orthorhombic NaLiSiN<sub>2</sub> (Ima2) | HSE06 | enthalpy of formation: -0.80 eV atom⁻¹
KCuZrS3 (Cmcm) | r²SCAN+rVV10 | enthalpy of formation: -1.50 eV atom⁻¹
alpha-PdCl2 (Pnnm) | optB86b-vdW | enthalpy of formation: -0.60 eV atom⁻¹ [lab value: formation enthalpy = -163 kJ/mol, or -0.563 eV/atom (orthorhombic)]
orthorhombic perovskite potassium niobium oxide | r²SCANh | enthalpy of formation: -2.78 eV atom⁻¹ [lab value: formation enthalpy = -1336 kJ/mol (orthorhombic perovskite, powder, 298 K, oxide melt solution calorimetry with thermochemical cycle)]
scheelite-type yttrium arsenate (I4<sub>1</sub>/a) | r2SCAN | enthalpy of formation: -2.61 eV atom⁻¹
tetragonal K<sub>2</sub>Ni<sub>2</sub>CoF<sub>9</sub> (P4/nmm) | r²SCAN+U | enthalpy of formation: -2.51 eV atom⁻¹
tetragonal NaBa<sub>2</sub>Ag<sub>3</sub>S<sub>4</sub> (P-4m2) | r2SCAN | enthalpy of formation: -1.18 eV atom⁻¹
LiBaTeF (P4/nmm) | r²SCANh | enthalpy of formation: -2.63 eV atom⁻¹
trigonal Sc<sub>3</sub>Be<sub>4</sub>Ge<sub>2</sub> (P-3m1) | r2SCAN | enthalpy of formation: -0.45 eV atom⁻¹
Tl2Ag2ZrSe4 (C2/m) | r²SCAN+rVV10 | enthalpy of formation: -0.73 eV atom⁻¹
Sr9P5N12 (C2/m) | HSE06 | enthalpy of formation: -1.03 eV atom⁻¹
rhombohedral Cs<sub>2</sub>TlMnCl<sub>6</sub> (R-3m) | r²SCAN+U | enthalpy of formation: -1.73 eV atom⁻¹
trigonal TlFeF<sub>6</sub> (P-31c) | r²SCAN+U | enthalpy of formation: -2.30 eV atom⁻¹
Fe2RhIrAl (I4mm) | r2SCAN | enthalpy of formation: -0.55 eV atom⁻¹
cubic CsSrF<sub>3</sub> (cesium strontium fluoride) (Fd-3m) | r2SCAN | enthalpy of formation: -3.60 eV atom⁻¹
CsInBr2 (Cmcm) | r2SCAN | enthalpy of formation: -1.37 eV atom⁻¹
LiCoAs (P4/nmm) | r2SCAN | enthalpy of formation: -0.47 eV atom⁻¹
orthorhombic Li<sub>2</sub>S<sub>2</sub> (dilithium disulfide) (Pnnm) | r2SCAN | enthalpy of formation: -1.04 eV atom⁻¹
tetragonal ordered Mg<sub>0.75</sub>Cd<sub>0.25</sub>Te (P-4m2) | r²SCAN+rVV10 | enthalpy of formation: -0.90 eV atom⁻¹
monoclinic Cs<sub>3</sub>Na<sub>2</sub>SiAs<sub>3</sub> (C2/m) | PBE | enthalpy of formation: -0.45 eV atom⁻¹
hexagonal TiRh<sub>6</sub>Si<sub>4</sub> (P-6m2) | r2SCAN | enthalpy of formation: -0.85 eV atom⁻¹
Tl4MgI6 (Im-3m) | r²SCAN+rVV10 | enthalpy of formation: -0.78 eV atom⁻¹
trigonal NaCuNiF<sub>6</sub> (P-31c) | r²SCAN+U | enthalpy of formation: -2.22 eV atom⁻¹
tetragonal YB<sub>2</sub>Br (I4/mmm) | PBE | enthalpy of formation: -0.84 eV atom⁻¹
orthorhombic YPd<sub>2</sub>Ge (Pnma) | r2SCAN | enthalpy of formation: -0.94 eV atom⁻¹
Li2TiN2 (Pmma) | r2SCAN | enthalpy of formation: -1.25 eV atom⁻¹
tetragonal KAgZnF<sub>4</sub> (I4mm) | HSE06 | enthalpy of formation: -2.20 eV atom⁻¹
trigonal Mg<sub>2</sub>O(OH)<sub>2</sub> (P-3m1) | r²SCAN+D3 | enthalpy of formation: -2.20 eV atom⁻¹
hexagonal W<sub>5</sub>CoC<sub>6</sub> (P-62m), non-spin-polarized | r2SCAN | enthalpy of formation: 0.10 eV atom⁻¹
rhombohedral LiBaSrPt<sub>3</sub> (R3m) | rev-vdW-DF2 | enthalpy of formation: -0.76 eV atom⁻¹
hexagonal RbCdBr<sub>3</sub> (rubidium cadmium bromide) (P6<sub>3</sub>/mmc) | HSE06 | enthalpy of formation: -1.37 eV atom⁻¹ [lab value: RbCdBr3 (Pnma): formation enthalpy = -727 kJ/mol, or -1.507 eV per atom (by solution calorimetry)]
monoclinic CsLuI<sub>4</sub> (P2/c) | HSEsol | enthalpy of formation: -1.57 eV atom⁻¹